According to PBEsol, hexagonal close-packed Ru (-0.75% biaxial strain in the (10-10) plane) (remark: without LO-TO splitting) has a maximum zone-center phonon frequency (no LO-TO splitting) of 283 cm^-1.

At the PET-OMat-S+D3(BJ) (machine-learned potential) level, In3GaSe4 [P3m1] (-3% biaxial strain in the (0001) plane) (remark: without LO-TO splitting) shows a maximum zone-center phonon frequency (no LO-TO splitting) of 268 cm^-1.

At the PBEsol level, rock salt InSb [Fm-3m] (remark: without LO-TO splitting) shows a maximum zone-center phonon frequency (no LO-TO splitting) of 109 cm^-1. Experimentally, InSb (F-43m) has a highest zone-centre phonon of 179.5 cm⁻¹ (300 K, THz-TDS and far-FTIR reflectivity).

According to Stillinger-Weber (force field), HgZnSe2 [R3m] (remark: without LO-TO splitting) has a maximum zone-center phonon frequency (no LO-TO splitting) of 317 cm^-1.

At the PBEsol level, tetragonal HfO2 (remark: without LO-TO splitting) shows a maximum zone-center phonon frequency (no LO-TO splitting) of 674 cm^-1. When HfO2 (monoclinic, P21/c) is measured, the highest zone-centre phonon is 774 cm⁻¹ (highest Raman-active mode, Raman spectroscopy).

At the MACE-MPA-0 (machine-learned potential) level, Zn2HfSnO6 [R3] (remark: without LO-TO splitting) shows a maximum zone-center phonon frequency (no LO-TO splitting) of 703 cm^-1.

According to SevenNet-0 (machine-learned potential), K2NiF4-type Sr2SnO4 [I4/mmm] (remark: without LO-TO splitting) has a maximum zone-center phonon frequency (no LO-TO splitting) of 641 cm^-1.

According to MACE-MPA-0 (machine-learned potential), In3AsSb2 [Imm2] (+1.5% uniaxial strain along [100], other dimensions held) (remark: without LO-TO splitting) has a maximum zone-center phonon frequency (no LO-TO splitting) of 194 cm^-1.